First-principles data

DFT (r2SCAN) gives ordered Sn₀.₅Ge₀.₂₅Si₀.₂₅O₂ (I-4) a computed widest gap in the density of states around E_F of 2.262 eV and a computed HOMO-LUMO gap of 2.262 eV.

hybrid DFT (HSE06) predicts that ordered MoSe₁.₅Te₀.₅ (P3m1) has a computed widest gap in the density of states around E_F of 1.034 eV and a computed HOMO-LUMO gap of 1.034 eV. Experimentally, MoSe1.5Te0.5 (alloy, P63/mmc) has an optical gap of 1.42 eV (1 layer, photoluminescence peak).

vdW-DF-cx predicts that Mg3Zn4O7 (R3m) has a computed widest gap in the density of states around E_F of 1.330 eV and a computed HOMO-LUMO gap of 1.330 eV.

HSE06@PBE gives NaGe₃P₃ (Pmc2₁) a computed widest gap in the density of states around E_F of 1.719 eV and a computed HOMO-LUMO gap of 1.719 eV. As measured, it has an optical gap of 2.06 eV (at an unstated temperature, by diffuse reflectance).

HSE06@PBE gives the neutral point defect Hfᵢ in ordered Hf₀.₅Zr₀.₅O₂ (P-4m2) (24 atoms/cell) a computed widest gap in the density of states around E_F of 3.283 eV and a computed HOMO-LUMO gap of 2.006 eV.

HSE06@PBE gives AlSb (F-43m) a computed widest gap in the density of states around E_F of 1.805 eV and a computed HOMO-LUMO gap of 1.805 eV. As measured, it has a band gap of 1.65 eV (300 K).

B3LYP gives ordered Ga₀.₅Al₀.₅N (Pmc2₁) a computed widest gap in the density of states around E_F of 4.876 eV and a computed HOMO-LUMO gap of 4.876 eV.

hybrid DFT (HSE06) gives rutile SnO₂ (P4₂/mnm) a computed widest gap in the density of states around E_F of 2.756 eV and a computed HOMO-LUMO gap of 2.756 eV. Measurements on SnO2 (P42/mnm) find a band gap of 3.5 eV (approximate).

r2SCAN+rVV10 predicts that a neutral Ni vacancy in H2NiO2 (P-3m1) (under +0.75% of biaxial strain in the (0001) plane, 45-atom cell) has a computed widest gap in the density of states around E_F of 1.240 eV and a computed HOMO-LUMO gap of 0.000 eV. In the lab, H2NiO2 (P-3m1) shows an optical gap of 3.7 eV (approximate, p-type, discharged electrode material, optical absorption).

HSE06@PBE predicts that In₃GaAl₂N₆ (P3m1) has a computed widest gap in the density of states around E_F of 1.678 eV and a computed HOMO-LUMO gap of 1.678 eV.

PBEsol0 predicts that a neutral Ge vacancy in GeSi3C4 (P3m1) (32-atom cell) (remark: doubtful: the moment doesn't fit the electron count, so bands are partly filled on this k-mesh) has a computed widest gap in the density of states around E_F of 0.323 eV, a computed HOMO-LUMO gap of 0.000 eV, a total magnetic moment per cell of 1.496 Bohr magnetons and a maximum site-projected spin moment of 0.369 Bohr magnetons.

MS2 predicts that Pb substituting for Sb (next to 3 S and 3 Te) in GeSb2S2Te2 (R3m) (1 in 8) has a computed widest gap in the density of states around E_F of 0.351 eV and a computed HOMO-LUMO gap of 0.000 eV.

PBE+D3 gives the neutral point defect v(Se) (site 1 of 3) in a sheet of ordered GaSe₀.₈₇₅S₀.₁₂₅ (32 atoms/cell) a computed widest gap in the density of states around E_F of 1.008 eV and a computed HOMO-LUMO gap of 1.008 eV.

PBE+D3(BJ) gives the neutral point defect Hᵢ in ordered Mg₀.₇₅Zn₀.₂₅O (P4/mmm) (+1.6% biaxial strain in the (001) plane, 32-atom supercell) a computed widest gap in the density of states around E_F of 1.467 eV and a computed HOMO-LUMO gap of 0.000 eV.

hybrid DFT (HSE06) gives a neutral I vacancy in NaAg2Br2I (P3m1) (24-atom cell) a computed widest gap in the density of states around E_F of 1.292 eV and a computed HOMO-LUMO gap of 0.000 eV.

r2SCAN+D3(BJ) predicts that Al₂O₃ (R3m) has a computed widest gap in the density of states around E_F of 5.085 eV and a computed HOMO-LUMO gap of 5.085 eV. In experiments on Al2O3 (R-3c), the band gap is 8.8 eV.

PBE0 predicts that ordered GaSe₀.₅S₀.₅ (P-6m2) has a computed widest gap in the density of states around E_F of 2.626 eV and a computed HOMO-LUMO gap of 2.626 eV.

HSE06@PBE predicts that InGaZnO₄ (R3m) has a computed widest gap in the density of states around E_F of 3.267 eV and a computed HOMO-LUMO gap of 3.267 eV. Experiment gives InGaZnO4 (R-3m) a band gap of 3.27 eV (powder, optical gap).

HSE06@PBE gives the point defect As(S) in wurtzite MgS (dopant: As, 4.17%) a computed widest gap in the density of states around E_F of 2.235 eV, a computed HOMO-LUMO gap of 1.289 eV, a total magnetic moment per cell of 1 Bohr magnetons and a maximum site-projected spin moment of 0.242 Bohr magnetons.

B3LYP predicts that the neutral point defect S(Se) in ordered PbS₀.₅Se₀.₂₅Te₀.₂₅ (R3m) (-2% biaxial strain in the (0001) plane, 32-atom supercell) has a computed widest gap in the density of states around E_F of 1.174 eV and a computed HOMO-LUMO gap of 1.174 eV.

DFT (r2SCAN) predicts that the point defect Cl(S) in ordered Cd₀.₅Zn₀.₅S₀.₅Se₀.₅ (P3m1) (substitution level 1/9) has a computed widest gap in the density of states around E_F of 1.099 eV and a computed HOMO-LUMO gap of 0.000 eV. Experiment gives Cd0.5Zn0.5S0.5Se0.5 (wurtzite, P63mc) a band gap of 2.45 eV (film, 300 K, optical transmission).

DFT (PBEsol) predicts that the point defect Bi(Zn) (next to 4 S) in ordered ZnS₀.₆Se₀.₄ (I-4m2) (substitution level 1/25) has a computed widest gap in the density of states around E_F of 1.698 eV and a computed HOMO-LUMO gap of 0.000 eV.

HSE06@PBE predicts that the neutral point defect Oᵢ in ordered Sn₀.₇₅Si₀.₂₅C (P-43m) (32 atoms/cell) has a computed widest gap in the density of states around E_F of 1.928 eV and a computed HOMO-LUMO gap of 1.928 eV.

HSE06@PBE gives the neutral point defect W(Mo) in ordered W₀.₅Mo₀.₅S₂ (R3m) (24 atoms/cell) a computed widest gap in the density of states around E_F of 1.334 eV and a computed HOMO-LUMO gap of 1.334 eV. Experiment gives W0.5Mo0.5S2 (R3m) an optical gap of 1.87 eV (nanostructure, 1 layer, 295 K, reflectance contrast).